Simulation summary

compound, space group, system, theory, calculated band-gap energy [eV], observed
cubic Sc-Zn-Ag compound Sc2ZnAg, No. 225, -, DFT-r2SCAN, 0.0, -
rhombohedral magnesium beryllium zinc sulfide (MgBe2Zn2S5), No. 160, -, DFT-r2SCAN, 3.3, -
rhombohedral C1 N1 Na1 O1, No. 148, -, CAM-B3LYP, 9.3, -
triclinic copper bismuth tungsten oxide (CuBiW2O8), No. 1, (001)-plane biaxial strain: -0.5%, DD-r²SCANH, 2.5, "unstrained CuBiW2O8 (P1): band gap = 1.8 eV (powder, UV-visible absorption)"
cubic Hf-Pd-Cu-In compound HfPdCuIn, No. 216, -, DFT-HSE06, 0.0, -
orthorhombic hafnium tantalum niobium carbide (HfTaNbC3), No. 44, -, DFT-HSE06, 0.0, -
Cd2Zr3O8, C2/m, -2.4% uniaxial strain along [001], DFT-HSE06, 4.9, -
orthorhombic K1 La1 Pb1 Se1 Te2, No. 63, -, DFT-HSE06, 1.3, -
tetragonal Pd-Ni-Ga compound PdNi2Ga, No. 123, (110)-plane biaxial strain: +1.6%, HSEsol, 0.0, -
InVO4-V, -, -, DFT-HSE06, 3.0, -
rhombohedral C2 Cd1 N4 Sr1, No. 166, "(1,1) superlattice", optB88-vdW, 2.8, -
PSCl, P3m1, -, HSEsol, 1.6, -
In2Te5, I4/m, -, DFT-r2SCAN, 1.4, -
hexagonal hafnium phosphide (HfP2), No. 191, -, HISS, 0.0, -
triclinic Ag-Al compound AgAl7, No. 2, -, DFT-HSE06, 0.0, -
rhombohedral potassium gold sulfide (K3AuS2), No. 167, -, DFT-HSE06, 3.5, -
tetragonal beryllium cadmium selenide (BeCd3Se4), No. 121, -, GW (G0W0 from r²SCAN), 2.2, -
rhombohedral double perovskite Ba2BiSbO6, -, (0001)-plane biaxial strain: +2%, TASK, 2.9, -
cubic gold vanadium selenide (Au3VSe4), No. 215, (110)-plane biaxial strain: -0.75%, DSH, 1.5, -
tetragonal Hf-Co-Ag compound HfCo2Ag, No. 123, cell parameters taken from HfCo2Cu, r²SCAN+SOC, 0.0, -
wurtzite MgTe, P63mc, at 2 GPa, DFT-HSE06, 3.5, "MgTe (β, wurtzite, P63mc) at ambient pressure: band gap = 3.49 eV (direct)"
rhombohedral Sc-Ga-Al compound Sc2GaAl3, No. 166, -, BEEF-vdW, 0.0, -
orthorhombic SiSe2, -, -, HSE12s, 2.6, SiSe2 (phase not stated): band gap = 2.4 eV
K3Ag3AsP, R3m, -, DFT-HSE06, 1.8, -